{"formula": "rhombohedral Sb2Se3", "measured": "Sb2Se3 (Pnma): volume 26.92 Å³/atom (diffraction)", "xc": "optB86b-vdW", "volume [Å^3/atom]": 27.0}
{"formula": "orthorhombic NaPa3O8", "sg": "#65", "xc": "r2SCAN+rVV10", "volume [Å^3/atom]": 13.1}
{"formula": "rhombohedral Li2CoTeO6", "sg": "#148", "xc": "r2SCAN+U", "volume [Å^3/atom]": 9.3}
{"formula": "CaPdSi", "sg": "P21/c", "xc": "r2SCAN+rVV10", "volume [Å^3/atom]": 19.3}
{"formula": "monoclinic K3Na2InO4", "sg": "#14", "xc": "DFT-r2SCAN", "volume [Å^3/atom]": 18.1}
{"formula": "NaCaLuH6", "sg": "P-6", "xc": "DFT-r2SCAN", "volume [Å^3/atom]": 10.8}
{"formula": "B3 LiCl", "measured": "LiCl (Fm-3m): volume 17.00 Å³/atom (diffraction)", "xc": "DFT-r2SCAN", "volume [Å^3/atom]": 20.4}
{"formula": "tetragonal KNaCl2", "sg": "#141", "xc": "r2SCAN+rVV10", "volume [Å^3/atom]": 26.2}
{"formula": "monoclinic TiSe3", "sg": "#11", "case": "nonmagnetic calculation", "xc": "r2SCAN+rVV10", "volume [Å^3/atom]": 21.8}
{"formula": "tetragonal Ag2PtBr6", "sg": "#87", "xc": "r2SCAN+rVV10", "volume [Å^3/atom]": 26.7}
{"formula": "tetragonal ScMgRhPt", "sg": "#131", "xc": "DFT-r2SCAN", "volume [Å^3/atom]": 16.1}
{"formula": "ZnTe", "sg": "P-3m1", "measured": "ZnTe (F-43m): volume 28.22 Å³/atom (diffraction)", "xc": "r2SCAN+rVV10", "volume [Å^3/atom]": 28.2}
{"formula": "YCdInSn", "sg": "Pmmm", "xc": "DFT-r2SCAN", "volume [Å^3/atom]": 24.4}
{"formula": "KCu3Se2", "sg": "C2/m", "xc": "r2SCAN+rVV10", "volume [Å^3/atom]": 19.7}
{"formula": "LiAgBr2", "sg": "R-3m", "xc": "r2SCAN+rVV10", "volume [Å^3/atom]": 22.1}
{"formula": "KLi3Br4", "sg": "I-42m", "xc": "DFT-r2SCAN", "volume [Å^3/atom]": 27.0}